Computed values

lead cadmium tin sulfide (Pb$_{3}$CdSnS$_{5}$) [R3m], (11$\bar{2}$0)-oriented surface, 6.1 Å thick film | r²SCAN | surface energy σ 0.45 J/m²
Mg$_{2}$Y$_{3}$Au$_{3}$Zn intermetallic [Cm], neutral point defect $\mathrm{Y_{Mg}}$, 27-site supercell, all Δμ = 0 relative to the elemental phases | HSE06 (remark: doubtful: it includes the strain energy of another functional's geometry) | ΔE$_{f}$ 0.47 eV
Fe6Co3Ni3Pt2 [Amm2] | EV93 | magnetic moment per atom 1.75 μB per atom
Sc$_{2}$SbSe [P$\bar{6}$m2], (11$\bar{2}$0)-oriented surface, 7.9 Å thick film | r2SCAN+SOC | DOS within ~0.2 eV of E$_{F}$ 0.651 states/eV per atom
Pt$_{2}$AuPd$_{5}$ intermetallic [I4/mmm] | PET-OMAD-S (machine-learned potential) | formation enthalpy -0.03 eV per atom
Mg2Ir3Zn6 [C2/m], (001) surface, 9.5 Å film | optB86b-vdW | electron work function 4.11 eV
MgScGa intermetallic [P6$_{3}$/mmc], (10$\bar{1}$0)-oriented surface, 16.4 Å thick film | r²SCAN | DOS within ~0.2 eV of E$_{F}$ 0.640 states/eV per atom
chalcopyrite magnesium silicon arsenide [I$\bar{4}$2d], point defect $\mathrm{Pd_{Mg}}$, substituted fraction x = 1/16 | LDA | calculated widest gap in the density of states around E$_{F}$ 0.477 eV | calculated gap between the highest occupied and lowest unoccupied levels 0.424 eV; vs measured: undoped MgSiAs2 (I-42d): optical gap 1.83 eV (at an unstated temperature)
rhombohedral lanthanum gallate, point defect $\mathrm{Er_{La}}$, substituted fraction x = 1/6 | r²SCAN | total magnetic moment per cell 3 Bohr magnetons | maximum spin magnetic moment on a single atom 2.941 Bohr magnetons
Ba$_{2}$Zn$_{4}$AlSn$_{3}$ intermetallic [C222], point defect $\mathrm{Cu_{Zn}}$ (site 2 of 3), substituted fraction x = 1/12 | r²SCAN | ΔE$_{sub}$ 0.34 eV
zirconium cobalt silicide (Zr$_{2}$Co$_{12}$Si$_{7}$) [P$\bar{6}$], point defect $\mathrm{In_{Si}}$ (site 1 of 3), substituted fraction x = 1/14 | r2SCAN+rVV10 (remark: doubtful: the moment doesn't fit the electron count, so bands are partly filled on this k-mesh) | total magnetic moment per cell 8.296 Bohr magnetons | maximum spin magnetic moment on a single atom 1.183 Bohr magnetons
InSe3 [P1], Bi substituting for Se (site 6 of 6), 8.33% Bi | HSE06+D3(BJ) (remark: doubtful: the cells may differ in a second way, such as a distortion that only some of them made, so their differences needn't come from the stated change) | calculated widest gap in the density of states around E$_{F}$ 0.716 eV
Hf$_{2}$TiS$_{3}$Se$_{3}$ [R3] | r2SCAN+D3(BJ) | hole effective mass (harmonic mean over directions) 0.269 m_e | median photon energy hν for optical transitions 2.872 eV
Ga16TaTe15 [P3m1] | HSE06+D3(BJ) | DOS within ~0.4 eV of E$_{F}$ 0.110 states/eV per atom
L12 Ni$_{3}$Ge, (311)-oriented surface, 6.4 Å thick film | BEEF-vdW | DOS within ~0.2 eV of E$_{F}$ 1.079 states/eV per atom
Ru$_{4}$RhAl$_{5}$ intermetallic [P4/mmm] | HSE12s+SOC | calculated E$_{g}$ 0.00 eV